According to SevenNet-l3i5+D3(BJ) (machine-learned potential), GeSi₃O₈ [P2/m, monoclinic] has a volume of 8 Å³/atom.
At the DFT-PBEsol level, Bi-I shows a volume of 34 Å³/atom. When Bi (R-3m) is measured, the volume is 35.07 Å³/atom (78 K, diffraction).